Calculated properties

At the PW91 level, delafossite CuInO2 (R-3m) (+2.25% biaxial strain in the (0001) plane) (remark: doubtful: the gap is so narrow that the bands may be crossed or inverted) shows a calculated band gap of 0.13 eV. At the LDA level, VScI6 (P-31m, trigonal) shows a calculated band gap of 0.00 eV. According to rev-vdW-DF2, SnCa3I8 (P3m1, trigonal) has a calculated band gap of 2.06 eV. According to HSE06, SrH2 (Fm-3m, cubic) has a calculated band gap of 1.76 eV. At the PBEsol level, W5HfN6 (P-6m2, hexagonal) shows a density of 15.94 g/cm³, a mean distance to the nearest neighbour of 2.155 Å, a lattice constant a of 2.911 Å, a lattice constant c of 16.78 Å and a mean distance from the W site to its 6 nearest neighbours of 2.168 Å. Experiment gives unstrained NiSi (Pnma) a density of 5.99 g/cm³. According to PBE, B20 NiSi (P213, cubic) (-1.5% uniaxial deformation along [110]) has a density of 6.275 g/cm³, a mean distance to the nearest neighbour of 2.364 Å, a shortest distance from Si to its first shell of neighbours of 2.355 Å, a longest distance from Si to its first shell of neighbours of 2.460 Å and a mean transverse strain of 0.507 %. According to PBE, AlInTi4O2 (P-6m2, hexagonal) ((10-10) biaxial strain, ε = -0.8%) has a lattice constant c of 14.10 Å, a density of 5.559 g/cm³, a mean distance to the nearest neighbour of 2.308 Å, a shortest distance from In to its first shell of neighbours of 2.941 Å, a longest distance from In to its first shell of neighbours of 3.001 Å and a strain normal to the (10-10) plane of 0.680 %. At the SevenNet-l3i5 (machine-learned potential) level, GaAl2LuO6 (R3, rhombohedral) shows a shear modulus (Hill average) of 86.38 GPa, a Young's modulus (Hill average) of 224.0 GPa, an elastic constant C11 of 339.4 GPa, an elastic constant C12 of 153.2 GPa, an elastic constant C13 of 99.75 GPa and an elastic constant C33 of 285.4 GPa. At the PET-OMat-S (machine-learned potential) level, HfWZr2Si4 (Pm, monoclinic) shows a volume of 16.6 Å³ per atom. At the PBEsol level, PbGeSSe (Pmn21, orthorhombic) (sheared by +4.5% between the [001] and [100] axes) shows an electron effective mass of 0.33 electron masses. Experiment gives CsMgCl3 (P63/mmc) a band gap of 8.5 eV. At the PBEsol level, hexagonal CsMgCl3 (P63/mmc) shows a calculated smallest direct gap of 4.951 eV. According to PW91, Ti2CaBaO6 (P4/mmm, tetragonal) (+2% [001] uniaxial strain, lateral dimensions fixed) (remark: doubtful) has a hole mass (harmonic mean over directions) of 1.183 m_e.